Simulation summary

With r²SCAN+rVV10, we obtain for Ir substituting for Si (site 2 of 2) in FeSi2 (Cmce) (1 in 16) (remark: doubtful: it includes the strain energy of another functional's geometry) a substitutional energy of 2.20 eV.

With PET-OMat-S (machine-learned potential), we obtain for neutral H at an interstitial site in Ta2Mo (No. 139) (27-atom cell, Ta-rich) an E_f of -0.33 eV.

Calculations on the (101) surface of NbMo4Cr (P4/mmm) (11.8 Å film) with r²SCAN+rVV10 yield an E_vac − EF of 3.90 eV.

With PET-OMat-S (machine-learned potential), we obtain for Pt3In (No. 139) an atomic volume of 16.7 Å³/atom. When Pt3In (Pm-3m) is measured, the volume is 15.86 Å³/atom (diffraction).

Calculations on a (11-20)-oriented CoNiCu2 surface (No. 166) (6.2 Å film) with HISS (remark: doubtful: the cells may be in different spin or electronic states, so their differences needn't come from the stated change) yield a N(E) within ~0.2 eV of EF of 0.240 states/eV per atom, a spin polarisation near the Fermi level of -6.75 % and a largest atomic spin magnetic moment of 2.007 Bohr magnetons.

With PET-MAD-S 1.6 (machine-learned potential), we obtain for a neutral W vacancy in TaNbW2S8 (No. 187) (48-atom cell, from the pure elements) (remark: doubtful: it includes the strain energy of another functional's geometry) an E_f of 5.61 eV.

With r²SCAN+rVV10, we obtain for a Na-on-Zr substitution in cubic barium zirconate (1 in 8) (remark: doubtful: the moment doesn't fit the electron count, so bands are partly filled on this k-mesh) a net spin magnetization integrated over the cell of 2.851 Bohr magnetons and a largest atomic spin magnetic moment of 0.378 Bohr magnetons.

Calculations on a neutral F vacancy (site 3 of 3) in K3Cu2F7 (No. 139) (24-atom cell) with r2SCAN meta-GGA yield an average nearest-neighbor outward relaxation at the defect site of -0.055 Å and a maximum atomic displacement in the host lattice of 0.240 Å.

With DSH, we obtain for Ni substituting for Zn in wurtzite ZnTe (P63mc) (1 in 18) a net spin magnetization integrated over the cell of 2 Bohr magnetons and a largest atomic spin magnetic moment of 1.792 Bohr magnetons.

With r2SCAN meta-GGA, we obtain for Hf2NbAl (No. 63) a N(E) within ~0.4 eV of EF of 0.877 states/eV per atom.

With DFT-LDA, we obtain for a two-dimensional structure of Mo2S3Se (No. 26) (3 layers) (remark: doubtful) a conduction band minimum below the vacuum level of 5.15 eV.

Calculations on the (001) surface of Sc2Ge (P4/nmm) (7.4 Å film) with DFT (PBEsol) yield a N(E) within ~0.2 eV of EF of 0.453 states/eV per atom.

Calculations on Sc4NiCu2Ga (No. 166) with HSEsol yield a N(E) within ~0.4 eV of EF of 0.525 states/eV per atom.

Calculations on a (110)-oriented Sc2ZrZn surface (No. 123) (9.0 Å film) with HSE06 hybrid DFT yield an E_vac − EF of 3.37 eV.

With HSE06 hybrid DFT, we obtain for a Lu-on-Ti substitution in L12 TiIr3 (1 in 8) a N(E) within ~0.4 eV of EF of 0.510 states/eV per atom.

With r2SCAN meta-GGA, we obtain for a neutral As vacancy (site 2 of 2) in GaAl4P2As3 (I-4m2) (50-atom cell) a net spin magnetization integrated over the cell of 1 Bohr magnetons and a largest atomic spin magnetic moment of 0.069 Bohr magnetons.